LiAgGa2Te4 (I-4) by DFT (PBEsol) → atomic volume 29.5 Å3/atom
Sc4Al3GaO12 (P-1) by r2SCAN meta-GGA → lowest zone-center optical phonon frequency (negative if imaginary) 136.1 cm-1
Cs2PdF6 (P-3m1) by r²SCANh → theoretical bandgap energy 3.85 eV
La2AgCuSi2 (P-6m2) by DFT (PBEsol) → polycrystalline Poisson's ratio ν (Hill average) 0.281, longitudinal sound speed in the polycrystalline material 4.757 km/s, speed of sound (shear waves, polycrystal) 2.623 km/s, ΘD (elastic) 311.7 K
PbBiF5 (C2/c) by DFT (PBEsol) → theoretical bandgap energy 3.43 eV
MnNi5 (Cmmm), +1.12% shear deformation between [100] and [010] by DFT (PBEsol) → magnetization M 0.99 μ_B/atom
B2 TiRu, +2.25% shear deformation between [001] and [110] by HSE06 hybrid DFT → lowest zone-center optical phonon frequency (negative if imaginary) 225.4 cm-1
Cd8S2Te5Se (P1) by HISS → electron band mass 0.13 m_0
SiC (P-6m2) by GFN1-xTB (tight binding) → atomic volume 16.0 Å3/atom [observed: SiC (R3m): volume 10.36 Å³/atom (diffraction)]
Mg6TiO8 (Fm-3m), -1.5% axial strain in the [001] direction by HSE06 hybrid DFT → atomic volume 9.9 Å3/atom
CaCu2Te2 (P-3m1) by HSE06 hybrid DFT → density ρ 5.815 g/cm3, mean nearest-neighbor separation 2.756 angstrom, a 4.385 angstrom, c-axis lattice parameter 7.243 angstrom, average distance from the Ca site to its 12 nearest neighbors 3.421 angstrom
MnSnTaS6 (P3m1) by DFT-LDA → atomic volume 18.6 Å3/atom